Calculated properties

Calculations on rock-salt niobium monocarbide (space group Fm-3m) (at p = 3 GPa) with PBEsol yield an electron-phonon resistivity at 300 K of 17.1 μΩ-cm. In the lab, NbC (Fm-3m) at ambient pressure shows a resistivity of 19 μΩ cm. With PBEsol, we obtain for rutile ruthenium(IV) oxide a density of states within about 0.2 eV of the Fermi energy of 0.564 states/eV per atom, an isotropically averaged Drude plasma energy of 3.635 eV, an in-plane Drude plasma frequency of 3.607 eV, an ω$_p$ ∥ c of 3.689 eV, a directionally averaged resistivity–mean free path product of 11.69 10⁻¹⁶ Ω m² and an ab-plane ρ × λ of 12.18 10⁻¹⁶ Ω m². Experimentally, RuO2 (P42/mnm) has a plasma energy of 5.22 eV (Drude term of Drude-Lorentz fit, bulk) and a plasma energy of 3.16 eV (in the basal plane, reflectivity). With PBEsol, we obtain for CsCl-type LuAu (under biaxial strain of +1.5% in the (001) plane) a calculated density of 14.45 g/cm3, a ⟨d$_{NN}$⟩ of 3.028 Å, a shortest bond length from Au to its first coordination sphere of 3.028 Å, a longest Au–neighbour distance in the first coordination sphere of 3.028 Å and a (001) out-of-plane strain of -1.458 %. With PBEsol, we obtain for A15 Mo3Al (space group Pm-3n) (at 6 GPa) an electron-phonon resistivity at 300 K of 17.3 μΩ-cm. Experiment gives Mo3Al (Pm-3n) at ambient pressure a resistivity of 45.9 μΩ cm (293 K). With PBEsol, we obtain for FeSi-type PtAl an electron-phonon resistivity at 300 K of 24.8 μΩ-cm. When it is measured, the resistivity is 51 μΩ cm (cubic chiral B20 (FeSi type), single crystal, 300 K, electrical transport). Calculations on the Li-Ni-Sn compound LiNi$_2$Sn (space group Fm-3m) with PBEsol yield a K$_0$ of 125 GPa. Calculations on NaCl-type barium telluride (at p = 1 GPa) with PBE+D4 yield a mean atomic volume of 41.5 Å³ per atom. In the lab, BaTe (Fm-3m) at ambient pressure shows a volume of 42.62 Å³/atom (diffraction). With PBEsol, we obtain for HfSiC2 (space group R3m) (+2.4% biaxial strain in the (0001) plane) (remark: doubtful) a CBM effective mass of 0.50 m0. Calculations on NiAs-type nickel monosulfide ([1-100] axis strained uniaxially by -1.6%) with r2SCAN yield a mean atomic volume of 13.1 Å³ per atom. In experiments on unstrained NiS (P63/mmc), the volume is 13.71 Å³/atom (300 K, diffraction). With r2SCAN, we obtain for AlGa$_2$N$_2$P (space group I-4m2) a ΔE$_f$ of -0.73 eV atom⁻¹. With MACE-MPA-0 (machine-learned potential), we obtain for In2AlAs2Sb (space group I-4m2) a K$_0$ of 53 GPa. Calculations on face-centered cubic platinum (under biaxial strain of +2.4% in the (001) plane) with EAM (force field) yield a mean atomic volume of 15.3 Å³ per atom. As measured, unstrained Pt (Fm-3m) has a volume of 15.09 Å³/atom (diffraction).